DFT results

We ran r2SCAN on LaCo₂As₂ (space group #139) and found that its V/N is 17.2 Å³/atom. In the lab, it shows a volume of 17.21 Å³/atom (298 K, diffraction).
We ran r2SCAN on LiSr₄B₃N₆ (space group #229) and found that its V/N is 14.7 Å³/atom. As measured, it has a volume of 14.80 Å³/atom (diffraction).